Computed values

| Formula | Symmetry | experimental value | Theory | Remark | Magnetic moment [μB/atom] |
|---|---|---|---|---|---|
| zincochromite (ZnCr2O4) | - | - | PBE+U | in its own antiferromagnetic order | 0.00 |
| Cu2Sb-type Mn2Sb | - | saturation moment per atom 0.624 μB | PBE+U | - | 0.21 |
| orthorhombic CuFe2S3 | - | - | revPBE+D3 | D3 may have made this false; it relaxed far from the starting structure; in its own antiferromagnetic order | 0.00 |
| Cr3B4 | Immm, no. 71 | - | r2SCAN+D4 | in its own antiferromagnetic order | 0.00 |
| Mn3Sn | P63/mmc | - | r2SCAN+D3 | in its own antiferromagnetic order | 0.00 |
| C14 Laves phase NbFe2 | - | - | MS2 | - | 0.89 |
| L12 LuPt3 | - | - | PBE0 | - | 0.06 |
| MgCr2O4 | Cmcm | - | optB88-vdW | in its own antiferromagnetic order | 0.00 |
| B2 RuGa | Pm-3m | - | optB88-vdW | - | 0.00 |
| pyrite-type NiSe2 | - | - | optB86b-vdW | - | 0.00 |
| orthorhombic Cr7C3 | - | - | optB86b-vdW | - | 0.00 |
| Co2TiSi | Fm-3m, no. 225 | saturation moment per atom 0.49 μB (L2_1) | optB86b-vdW | - | 0.50 |
| rock-salt EuSe | - | saturation moment per atom 3.5 μB | vdW-DF3-opt2 | - | 3.48 |
| melonite (NiTe2) | - | - | PBE0 | - | 0.11 |
| NaCeP2Se6 | P21/c | - | vdW-DF3-opt2 | - | 0.10 |
| NbMn2 | P63/mmc | - | r2SCAN+D3 | in its own antiferromagnetic order | 0.00 |
| h-YMnO3 | P63cm, no. 185 | YMnO3 (hexagonal, P63cm): saturation moment per atom 0.04 μB (in a saturating field, average per Mn over oxygen-deficient strained film on Al2O3 with coexisting ferromagnetic and antiferromagnetic regions, SQUID magnetometry) | optB86b-vdW | - | 0.27 |
| WCl4 | C2/m, no. 12 | - | DFT (LDA) | - | 0.00 |
| C15 ZrZn2 | - | saturation moment per atom 0.0567 μB (low temperature) | r2SCAN0 | - | 0.38 |
| Cu2O(SO4) | C2/m | CuS0.5O2.5 (alloy, C2/m): saturation moment per atom 0.0575 μB (along b, 1.5 K, neutron diffraction) | SCAN | - | 0.12 |
| hexagonal Sc3In | - | saturation moment per atom 0.05 μB | r2SCAN0 | - | 0.48 |
| CeCoIn5 | P4/mmm, no. 123 | - | LAK | in its own antiferromagnetic order | 0.00 |
| green phase BaSm2CuO5 | - | - | HSE06+D3 | in its own antiferromagnetic order; 4f moments left out | 0.00 |
| CoPt3 | Pm-3m | saturation moment per atom 0.61 μB | HSEsol | - | 0.82 |
| Mn2Mo3O8 | P63mc | - | HSE06+D3 | D3 may have made this false | 0.00 |
| Ba4Ru3O10 | Cmce, no. 64 | - | revPBE+D3 | in its own antiferromagnetic order | 0.00 |
| Fe4O5 | Cmcm, no. 63 | - | revPBE | in its own antiferromagnetic order | 0.00 |
| GdPd3 | Pm-3m, no. 221 | saturation moment per atom 1.75 μB (cubic AuCu3 type, 1.8 K, isothermal magnetisation) | r2SCAN0 | - | 1.77 |
| Magnéli phase V5O9 | P-1, no. 2 | - | r2SCAN+rVV10 | - | 0.50 |
| millerite (NiS) | R3m, no. 160 | - | hybrid DFT (HSE06) | - | 0.02 |
| orthorhombic perovskite TbFeO3 | - | - | DFT (r2SCAN) | in its own antiferromagnetic order; 4f moments left out | 0.00 |
| Mn15Si26 | I-42d, no. 122 | - | revPBE | - | 0.02 |